DFT results

formula  symmetry  case  method  remark  result  experimental value
C12H30I4N2  C2/m  at 6 GPa  HSE06  doubtful  hole mass (harmonic mean over directions) 2.022 m_e  -
B2 TiCu  Pm-3m, #221  -  LDA  doubtful: it includes the strain energy of another functional's geometry  formation energy -0.04 eV per atom  TiCu (P4/nmm): formation enthalpy -22.2 kJ/mol, or -0.115 eV/atom (powder, calorimetry)
MgHgS2  Pmc21  -  SevenNet-l3i5 (machine-learned potential)  -  bulk modulus 47 GPa  -
ordered MgSi0.25Ge0.75P0.5As1.5  P1, #1  +1.5% uniaxial deformation along [001]  PET-OMat-S (machine-learned potential)  -  energy relative to the unstrained cell 1.141 meV/atom; uniaxial stress, positive in tension 1.015 GPa  -
Sr2Ge3O8  C2/m, #12  -  HSE06  -  computed band gap 4.70 eV  -
Ir3Ca2As4  P4mm, #99  -  r2SCAN  -  volume 19.1 Å³ per atom  -
Pd4MgSr2Sb3  P-4m2, #115  +3.6% biaxial strain in (100), no Poisson relaxation  r2SCAN  -  density of states within about 0.2 eV of the Fermi level 0.430 states/eV per atom; mean in-plane stress, positive in tension 5.697 GPa  -
BiScZn  P4/nmm, #129  -  LDA  -  density of states within about 0.2 eV of the Fermi level 0.549 states/eV per atom  -